LiNbCl6 in R-3, temperature: 300, bands: hse06, carriers: holes, doping: 19 by strained cells' levels (r²SCAN, without spin-orbit coupling) → valence-band deformation potential 0.7 eV
K₂NbO₃(OH) in Pc, no. 7 by r2SCAN meta-GGA → k²_max (thickness-shear mode) 54.3 %, largest thin-film transverse piezoelectric coefficient e31,f 7.75 C/m2, maximum piezoelectric energy-harvesting FOM (e31,f)²/(ε_0ε_r) 57.8 GPa
LaBi₃S₆ in P2₁/m, no. 11 by r²SCAN+rVV10 → heat of formation -1.0 eV/atom
Li5S2Br in P3m1 by time-dependent LDA → main EELS peak energy (TDDFT) 16.7 eV
Zn₁₄As₂S₁₇ in Cm, no. 8 by at 0 K, r²SCAN+rVV10 → maximum clamped Pockels coefficient r^S 11.90 pm/V, constant-strain EO figure of merit n³r in the most favorable direction 192.6 pm/V, maximum ratio of clamped n³r to the dielectric constant in the field direction 18.64 pm/V
Ra₄AuHg₂Tl in R3̄m, no. 166 by r2SCAN meta-GGA → net spin moment 0.0 μB/atom
Zr4Te3S in P-6m2 by r2SCAN meta-GGA → theoretical band-gap energy 0.0 eV
Sc4SnN3 in P3m1 by GGA-PBE → mass per unit volume 4.96 g/cm3, energy relative to the most stable decomposition products -4 meV/atom, cohesive energy of the solid 6.02 eV/atom, electronic DOS g(EF) 0.22 per eV per atom
BaZnSi₂O₆ in C2/c, no. 15 by r2SCAN meta-GGA → m*_DOS,e 0.42 m_e, smallest principal value of the conduction-band effective mass tensor 0.40 m_e, largest principal value of the conduction-band effective mass tensor 0.45 m_e, vertical energy gap from the conduction band edge to the next band up 1.98 eV, DOS effective mass md* for holes 5.19 m_e, minimum eigenvalue of the hole effective-mass tensor 2.57 m_e
LaH in Fm-3m by r²SCAN+rVV10 → mass per unit volume 6.50 g/cm3, energy relative to the most stable decomposition products 37 meV/atom, cohesive energy of the solid 3.81 eV/atom, electronic DOS g(EF) 0.36 per eV per atom
RbB₂F₇ in C2, no. 5 by r²SCAN+rVV10 → mass per unit volume 2.65 g/cm3, energy relative to the most stable decomposition products 19 meV/atom, cohesive energy of the solid 5.12 eV/atom
ordered Ba₀.₅Sr₀.₅As in P6̄2m, no. 189 by r²SCAN+rVV10 → heat of formation -1.3 eV/atom
Zn(OH)Br in P212121 by r²SCAN+rVV10 → average volume per atom 18 Å³ per atom
Li3BiBrCl5 in P1 by r2SCAN meta-GGA → mass per unit volume 3.24 g/cm3, cohesive energy of the solid 3.12 eV/atom
La₃Al in Pm3̄m, no. 221 by r2SCAN meta-GGA → average volume per atom 31 Å³ per atom
BaNiSn₂Bi in I4mm, no. 107 by r2SCAN meta-GGA → average volume per atom 27 Å³ per atom
PdSeS in Cc, no. 9 by r2SCAN meta-GGA → mass per unit volume 6.11 g/cm3, energy relative to the most stable decomposition products 33 meV/atom, cohesive energy of the solid 3.50 eV/atom
Ca3Mg3W2O12 in R3 by r2SCAN meta-GGA → heat of formation -2.9 eV/atom
NaBe₂F₅ in C2, no. 5 by r²SCAN+rVV10 → frequency of the lowest-lying optical mode 98 cm-1, wavenumber of the highest vibrational mode at the Brillouin zone center with TO–LO splitting 1075 cm-1, combined spectral width of the hyperbolic regions 450 cm-1, lowest IR-active phonon frequency 105 cm-1
yttrium oxide in R3̄c, no. 167 by r2SCAN meta-GGA → static k value 15; vs measured: Y2O3 (Ia-3): static permittivity = 15 (gate dielectric)
Sr₂Ga₂Se in R3̄m, no. 166 by r²SCAN+rVV10 → heat of formation -1.3 eV/atom
K3Pd2AuH7 in P4/mmm by r²SCAN+rVV10 → transport spin polarization (negative if minority spins dominate) 0.0 %, rms Fermi velocity 8.13 10⁵ m/s, minimum plasma energy ħω_p over all directions 4.67 eV, product of bulk resistivity and electron mean free path 19.5 10⁻¹⁶ Ω m², best-axis ρλ product 18.7 10⁻¹⁶ Ω m², ρλ along the worst axis 21.2 10⁻¹⁶ Ω m²
Er3Tl in Pm-3m by r2SCAN meta-GGA (remark: 4f moments left out) → net spin moment 0.4 μB/atom
Ru₃RhB₆ in P6̄m2, no. 187, compare: mixture by DFT-LDA → V_LDA 9.12 Å³ per atom, E_form calculated within the LDA -0.320 eV/atom
ThVN₃ in R3c, no. 161 by DD-RSH-CAM with spin-orbit coupling → theoretical DD-RSH-CAM minimum direct gap minus fundamental gap 0.08 eV
Ir₂BeGa in Fm3̄m, no. 225 by r2SCAN meta-GGA → mass per unit volume 15.48 g/cm3, energy relative to the most stable decomposition products 10 meV/atom, cohesive energy of the solid 5.75 eV/atom, electronic DOS g(EF) 0.19 per eV per atom
CsRbSeO₄ in Cmcm, no. 63 by r2SCAN meta-GGA → heat of formation -1.5 eV/atom
cristobalite-type boron phosphate in I4̄, no. 82 by r2SCAN meta-GGA → electronic dielectric constant 2.56; vs measured: electronic permittivity = 2.7 (tetragonal I-4, single crystal, in the basal plane, 300 K, FTIR reflectivity)
La₃PbN in Pm3̄m, no. 221 by r²SCAN with the coupling to phonons → electronic specific heat coefficient γ calculated with r2SCAN 12.29 mJ/(mol K²)
Sr₂Pd₂GeP in P6̄m2, no. 187, compare: mixture by GGA-PBE → volume per atom (PBE) 23.73 Å³ per atom, ΔEf (PBE) -0.845 eV/atom
RbSc(SeO₃)₂ in P6₃mc, no. 186 by r2SCAN meta-GGA → static k value 10
Y3Cu3Sb4 in I-43d by r2SCAN meta-GGA → αV/3 at 300 K (r2SCAN, full QHA) 15.3 ppm/K, degree of cancellation of the positive CTE contribution by negative thermal expansion (NTE) modes at T = 300 K, calculated with r2SCAN 0.0 %